Simulation summary

According to GGA-PBE, a 2D slab of Zr₄S₅Se₃ has an E_vac − E_VBM of 5.83 eV.
At the SevenNet-l3i5+D3(BJ) (machine-learned potential) level, Mg2PI (space group R3m) shows a cell volume per atom of 28.2 Å³/atom.
According to GGA-PBEsol, InBi (space group P4/nmm) has a density of states N(E) averaged over approximately EF ± 0.4 eV of 0.342 states/eV per atom.
According to r2SCAN+rVV10, hexagonal BaSiN₂ (space group P6̄m2, #187) has a density of states N(E) averaged over approximately EF ± 0.2 eV of 0.391 states/eV per atom and an average Fermi velocity of 6.189 10⁵ m/s.
At the GGA-PBE level, monoclinic Si₅GeP₈ (space group Pm, #6) shows a crystallographic density Dx of 2.566 g/cm³, a mean distance to the closest neighbouring atom of 2.253 Å, a cell parameter a of 9.650 Å, a length of lattice vector b of 3.650 Å, a length of lattice vector c of 9.676 Å and a conventional-cell β of 118.9 deg.
At the GGA-PBEsol level, tetragonal copper dialuminide (CuAl₂) (space group I4/mmm, #139) ((001) plane strained biaxially by +2.4%) shows a cell volume per atom of 14.7 Å³/atom. Measurements on unstrained CuAl2 (I4/mcm) find a volume of 14.96 Å³/atom (diffraction).
At the GW (G0W0 from LDA) level, Janus SnSSe (pressurized to 1.5 GPa) shows a calculated Eg (direct) of 1.729 eV.
At the r²SCAN level, bcc Fe (space group Im-3m) shows a bulk modulus B0 of 182 GPa. As measured, it has a bulk modulus of 168 GPa (293 K).
At the PET-OMat-S (machine-learned potential) level, orthorhombic Ta₃SbSe₁₆I₂ (space group F222, #22) shows a modulus of rigidity (Hill average) of 5.59 GPa and an E_Hill of 14.88 GPa.
At the HSE06@PBE level, rhombohedral Li₈ZrO₆ (space group R3̄, #148) ([112̄0], [11̄00] shear strain component = +1.8%) shows a calculated band gap of 6.97 eV.
At the r²SCAN level, a 2D slab of Ti₂S₃Se (uniaxial strain εxx = +2%, x ∥ shortest lattice vector) shows an E_vac − E_VBM of 6.62 eV.
At the GGA-PBEsol level, orthorhombic WMoN₂ (space group Pmm2, #25) ((010) plane strained biaxially by +4.5%) shows a calculated band gap of 0.00 eV.